First-principles data

HfSi2O6 (C2) (on the lattice of GeSi2O6) was studied in r²SCAN, where its calculated band-gap energy equals 6.0 eV.
Within LDA, cubic germanium monotelluride (Fm-3m, cubic) is found to have a calculated band-gap energy of 0.4 eV. As measured, GeTe (distorted rock salt, R3m) has a band gap of 0.6 eV.
InGaS2 (P-6m2) (-3% uniaxial strain along [0001]) was studied in HSE06@PBE, where its calculated band-gap energy equals 1.6 eV.
PbZrO2Se (P4/mmm) (at 7.5 GPa) was studied in PW91, where its calculated band-gap energy equals 0.9 eV.